First-principles data

Within SevenNet-l3i5 (machine-learned potential), NaKNb₂O₆ in R3, #146 (remark: without LO-TO splitting) is found to have a highest zone-center phonon of 883 cm-1.
Within PBE+D3(BJ), 2H-WSe₂ in P6₃/mmc, #194 (+1% biaxial strain in the (0001) plane) (remark: without LO-TO splitting) is found to have a highest zone-center phonon of 303 cm-1. In the lab, unstrained WSe2 (P63/mmc) shows a highest zone-centre phonon of 310 cm⁻¹ (resonant Raman scattering).
Cd₂SeTe in R3m, #160 (+2.4% biaxial strain in the (0001) plane) was studied in PET-OMat-S+D3(BJ) (machine-learned potential) (remark: without LO-TO splitting), where its highest zone-center phonon equals 171 cm-1.
Within rigid-ion Morse (force field), ZrTiO₄ in I4̄m2, #119 (-1% biaxial strain in the (001) plane) (remark: without LO-TO splitting) is found to have a highest zone-center phonon of 979 cm-1. As measured, unstrained ZrTiO4 (alloy, Pbcn) has a highest zone-centre phonon of 799 cm⁻¹ (Raman spectroscopy).
Within DFT-PBE, B2 ScAl in Pm-3m (-1.2% biaxial strain in the (001) plane) (remark: doubtful: differences from other cells or methods may come from unequal k-meshes, smearings or other settings; without LO-TO splitting) is found to have a highest zone-center phonon of 282 cm-1.
GeSb₂Se₂Te₂ in I4̄m2, #119 was studied in PET-OMat-S (machine-learned potential) (remark: without LO-TO splitting), where its highest zone-center phonon equals 137 cm-1.
Hf₂N₂S in P6₃/mmc, #194 (-3% biaxial strain in the (0001) plane) was studied in PET-OMat-S (machine-learned potential) (remark: without LO-TO splitting), where its highest zone-center phonon equals 670 cm-1.
Within DFT-PBE, ZrSe2 in P42/nmc (remark: without LO-TO splitting) is found to have a highest zone-center phonon of 223 cm-1.
Within DFT-PBEsol, wurtzite BN (+3% uniaxial strain along [11-20]) (remark: without LO-TO splitting) is found to have a highest zone-center phonon of 1104 cm-1. As measured, unstrained BN (hexagonal, AA' stacking, P63/mmc) has a highest zone-centre phonon of 1367 cm⁻¹ (infrared spectroscopy).
Ge₃Si in P3m1, #156 (-1% uniaxial strain along [0001]) was studied in Tersoff (force field) (remark: without LO-TO splitting), where its highest zone-center phonon equals 434 cm-1.
Pd₂Si in Fm3̄m, #225 (+1.5% biaxial strain in the (001) plane) was studied in DFT (r2SCAN) (remark: without LO-TO splitting), where its highest zone-center phonon equals 314 cm-1.
Within MACE-MPA-0 (machine-learned potential), CoNiAl₂ in P3m1, #156 (remark: without LO-TO splitting) is found to have a highest zone-center phonon of 351 cm-1.